rhombohedral W7Co6 (R-3m, no. 166) was studied in hybrid DFT (HSE06), where its calculated VBM–CBM gap equals 0.00 eV. Within SG4, the (100) surface plane of monoclinic B5P2AsSb2 (C2, no. 5) (15.3-Å-thick slab) is found to have a calculated VBM–CBM gap of 0.37 eV. orthorhombic SnPbGe5Se5Te2 (Imm2, no. 44) was studied in SCAN+rVV10 (remark: doubtful: the gap is so narrow that the bands may be crossed or inverted), where its calculated VBM–CBM gap equals 0.11 eV. A 2D form of trigonal ordered GaTe0.5Se0.5 (P3m1, no. 156) (1L nanosheet) was studied in MS2 (remark: doubtful: the run may have ended in a false, metastable or unconverged electronic or spin state), where its calculated VBM–CBM gap equals 1.57 eV. Experimentally, GaTe0.5Se0.5 (alloy, monoclinic, C2/m) has a band gap of 1.8 eV (nanostructure, photoluminescence). Within r2SCAN+SOC, the (10-10) surface of Mg2RuGa (P63/mmc) (3.7 Å film) is found to have a calculated VBM–CBM gap of 0.00 eV. Within HSEsol, a (110) slab of MgYAuAg (approx. thickness 7 Å, Cu instead of the outermost Ag) is found to have a calculated VBM–CBM gap of 0.00 eV. A (110) film of Cs2In2As2S (about 12 Å thick (on the ordered crystal's own axes), with K for the outermost Cs) was studied in DFT (r2SCAN), where its calculated VBM–CBM gap equals 1.35 eV. Within r2SCAN+D3(BJ), orthorhombic CsKAgSb (Ama2, no. 40) is found to have a calculated VBM–CBM gap of 1.58 eV. Within hybrid DFT (HSE06), the (10-11) surface plane of rhombohedral V2WMo2 (R-3m, no. 166) (10.8-Å-thick slab) is found to have a calculated VBM–CBM gap of 0.00 eV. Within DFT (r2SCAN), orthorhombic Fe2Ni3Pt4 (Fmm2, no. 42) is found to have a calculated VBM–CBM gap of 0.00 eV. rhombohedral SrIr2CuGa4 (R-3m, no. 166) was studied in hybrid DFT (HSE06), where its calculated VBM–CBM gap equals 0.00 eV. Within hybrid DFT (HSE06), monoclinic LuSeO3F (P21/m, no. 11) is found to have a calculated VBM–CBM gap of 5.54 eV.